DFT results

Formula	Space group	Case	Theory	Remark	Result	lab value
TiScH$_3$	P4/nmm	-	r2SCAN	-	root mean square Fermi velocity 3.70 10⁵ m/s; plasma frequency for light polarized along a 4.20 eV; plasma energy along the b direction 4.20 eV; Drude plasma frequency for E ∥ c 1.68 eV	-
AlYO$_3$	P6$_3$cm	-	HSE06	-	calculated E$_g$ 5.7 eV	-
beta′-NiLiPO$_4$	-	-	r2SCAN+U	-	volume 10 Å³ per atom	NiLiPO4 (Pnma): volume 9.81 Å³/atom (diffraction)
NpGd$_2$O$_6$	Immm	-	r2SCAN+U	the magnetic order is undecided	maximum local magnetic moment 6.85 μB; J$_s$ 1.51 T; energy advantage of parallel spin alignment over the best alternative arrangement 0.0 meV per magnetic atom	-
Pt$_2$W	Immm	-	r2SCAN, intrinsic part, bands filled at 300 K	-	spin Hall conductivity (r2SCAN) 105 ħ/e S/cm; SHC for spin along the spin-current direction (r2SCAN) 110 ħ/e S/cm	-
Ti$_3$Bi$_2$O$_9$	P3c1	-	r2SCANh	-	ion-clamped dielectric constant 5.92; lowest optical phonon frequency at Γ -27 cm^-1; highest Γ-point phonon frequency including LO–TO splitting 859 cm^-1	-
Pd$_3$Ni$_2$O$_8$	R$\bar{3}$m	temperature: 300	Boltzmann equation in r2SCAN+U	-	mean phonon Γ/ω at 300 K (r2SCAN+U BTE) 1.66 %; relative contribution of phonon coherences to the lattice thermal conductivity at 300 K (BTE, r2SCAN+U) 2.47 %	-
Tl$_{11}$Nb$_3$O$_{15}$Te	R3	-	r2SCAN	-	calculated Kane parameter E$_p$ for the transition across the lowest direct bandgap 0.07 eV	-
Mg$_2$La$_3$N$_4$	R$\bar{3}$m	-	r2SCAN+rVV10	-	polarization-dependent reflectance difference (555 nm) 2 points	-
MoSeS	P$\bar{6}$m2	temperature: 300	r2SCAN+D4	-	lattice thermal conductivity along the most conductive direction at 300 K (dispersion-corrected r2SCAN) 69.4 W/(m·K); lattice contribution to the thermal conductivity at 300 K (directional average, single isotope per element, r2SCAN + BTE) 53.42 W/(m·K); τ$_{4ph}$⁻¹/τ$_{tot}$⁻¹ for heat-carrying modes (r2SCAN-BTE, T = 300 K) 2.0 %; phonon MFP at 50% of cumulative κ$_L$ at 300 K from the Boltzmann transport equation with r2SCAN 143.4 nm; BTE-calculated LTC along the a axis at 300 K using r2SCAN 69.41 W/(m·K); r2SCAN lattice thermal conductivity κ$_L$ in the b direction at 300 K from the phonon Boltzmann equation 69.41 W/(m·K)	-
NbTe3Br	C2/c	-	r2SCAN+rVV10	-	bulk modulus K 21 GPa	-
Al$_2$Cu$_8$Si	C2/m	-	r2SCAN, from the optical spectrum	-	free-carrier plasma energy 7.23 eV	-